{"compound": "famatinite (Cu3S4Sb)", "method": "DFT-LDA", "DOS within ~0.2 eV of EF [states/eV per atom]": 0.261}
{"compound": "tetragonal Hf2Lu2O5Se2", "space_group": "I4/mmm, no. 139", "system": "in the unit cell of La2Hf2O5Se2", "method": "DD-RSH-CAM", "calculated lowest direct band-gap energy E_dir [eV]": 3.857}
{"compound": "HfMoS3Te", "space_group": "P3m1", "method": "HSE06 hybrid DFT", "DOS within ~0.2 eV of EF [states/eV per atom]": 0.123}
{"compound": "orthorhombic Ag2Cs4NbSe8Ta", "space_group": "F222, no. 22", "method": "rev-vdW-DF2", "electron effective mass m* [m_e]": 2.61}
{"compound": "tetragonal BeCd4Se5 (beryllium cadmium selenide)", "space_group": "I-4, no. 82", "system": "external pressure of 2 GPa", "method": "HSE06 hybrid DFT", "calculated VBM–CBM gap [eV]": 2.03}
{"compound": "Zr2InB2", "space_group": "Cmmm", "method": "HSE06 hybrid DFT", "lowest zone-center optical phonon frequency (negative if imaginary) [1/cm]": 114.8}
{"compound": "hexagonal HfTi2 intermetallic", "space_group": "P6/mmm, no. 191", "method": "r2SCAN meta-GGA", "D_calc [g cm⁻³]": 8.039, "mean NN distance [angstrom]": 2.796, "unit-cell parameter a [angstrom]": 4.691, "length of lattice vector c [angstrom]": 2.972, "average distance from the Ti site to its 11 nearest neighbors [angstrom]": 2.964}
{"compound": "tetragonal BeCN2", "space_group": "I-4m2, no. 119", "system": "external pressure of 2.5 GPa", "method": "PET-OMat-S (machine-learned potential)", "atomic volume [Å^3/atom]": 9.4}
{"compound": "rhombohedral CaGeIn4O8", "space_group": "R3m, no. 160", "method": "DFT (PBEsol)", "enthalpy of formation [eV per atom]": -1.73}
{"compound": "NiO", "space_group": "R-3m", "expt.": "ordered moment = 2 μB (rhombohedral, for Ni, neutron diffraction)", "method": "SCAN+rVV10", "highest spin moment of any atom [Bohr magnetons]": 1.577}
{"compound": "tetragonal gallium(III) arsenate (GaAsO4)", "space_group": "I-4, no. 82", "method": "TASK", "electron effective mass m* [m_e]": 0.61}
{"compound": "cubic LiRh2In intermetallic", "space_group": "Fm-3m, no. 225", "method": "TM", "DOS within ~0.2 eV of EF [states/eV per atom]": 0.727, "mean magnitude of the group velocity on the Fermi surface [10⁵ m/s]": 5.076}
{"compound": "tetragonal MnPbAl2 intermetallic", "space_group": "I4/mmm, no. 139", "method": "HISS", "calculated VBM–CBM gap [eV]": 0.00}
{"compound": "orthorhombic Ta3Ru intermetallic", "space_group": "Immm, no. 71", "method": "PET-MAD-S 1.6 (machine-learned potential)", "enthalpy of formation [eV per atom]": -0.23}
{"compound": "A15 trivanadium silicide", "space_group": "Pm-3n, no. 223", "expt.": "volume = 13.30 Å³/atom (diffraction)", "method": "MS-PBEl", "atomic volume [Å^3/atom]": 12.9}
{"compound": "orthorhombic dizinc titanate (Zn2TiO4)", "space_group": "Imma, no. 74", "method": "DFT (PBEsol)", "lowest zone-center optical phonon frequency (negative if imaginary) [1/cm]": -34.41}